Ti3Si4C7 (R3m) (at 3 GPa) was studied in HSE06 hybrid DFT, where its onset energy of strong light absorption (abs. coeff. 10/μm) equals 1.996 eV, its optical reflectivity at a wavelength of 589 nm equals 36.41 %, its index of refraction n for 589 nm light equals 3.887, its Im(ñ) at 589 nm equals 0.754, its index of refraction n for 193 nm light equals 2.197 and its Im(ñ) at 193 nm equals 1.607.
FeCo (R-3m) (on the lattice of FePt) was studied in rMS-RPBEl, where its net magnetic moment μ equals 2.4 μB/atom. When unstrained Fe0.5Co0.5 (Pm-3m) is measured, the saturation moment per atom is 2.42 μB (magnetization).
Within PBEsol0, antifluorite K2ReCl6 (Fm-3m) (remark: not the ground state) is found to have a maximum local spin moment of 2.593 μB. As measured, it has an ordered moment of 2.7 μB (for Re, neutron diffraction).
Hf2CTe (P63/mmc) was studied in PET-MAD-S 1.6 (machine-learned potential), where its volume per atom equals 17 A^3/atom.
Within rev-vdW-DF2, W2B (I4/mcm) (+5.4% shear strain between [001] and [100]) is found to have a mean density of states in a window of roughly ±0.2 eV centred on E_F of 0.543 states/eV per atom.
MgMoF6 (P-31c) (-1.6% biaxial strain in the (0001) plane) was studied in HSE06 hybrid DFT, where its volume per atom equals 13 A^3/atom.
Within r2SCAN+D4, SiCl4 (I-43m) (at 1.5 GPa) is found to have a CBM effective mass of 0.85 m_e.
Within r2SCAN meta-GGA, PdPt5 (C2/m) (-2.25% uniaxial strain along [010], other dimensions held) is found to have an average nearest-neighbor distance ⟨d_NN⟩ of 2.717 angstrom, a minimum first-shell coordination distance d_min of Pt of 2.717 angstrom and a longest Pt–X distance (X = first-shell neighbor) of 2.796 angstrom.
KTaF6 (R-3m) was studied in GGA-PBEsol (remark: doubtful), where its CBM effective mass equals 5.97 m_e.
Within BLYP, Ti2NbGa2 (P4/mbm) (remark: doubtful: it includes the strain energy of another functional's geometry) is found to have a formation enthalpy of -0.3 eV per atom.
Within HSE06+D3(BJ), C18H10Cl2 (P-1) is found to have a wavenumber of the lowest-lying optical phonon at the Brillouin zone centre (negative if imaginary) of 24.18 cm⁻¹.
Within r2SCAN meta-GGA, H4MnO2Cl2 (C2/m) (remark: not the ground state) is found to have a net magnetic moment μ of 0.6 μB/atom.
Within r2SCAN meta-GGA, MgRuCo2C (P4/mmm) is found to have a bulk modulus B of 141 GPa.
Within vdW-DF-cx, Mg3Pd4Al2 (P-3m1) (remark: doubtful: it includes the strain energy of another functional's geometry) is found to have a formation enthalpy of -0.7 eV per atom.
Within r2SCAN meta-GGA, HfCoNi4 (F-43m) (on the lattice of HfPtNi4) is found to have a net magnetic moment μ of 0.4 μB/atom.
Cr3Si (Pm-3n) was studied in AM05, where its volume per atom equals 11 A^3/atom. When it is measured, the volume is 11.81 Å³/atom (diffraction).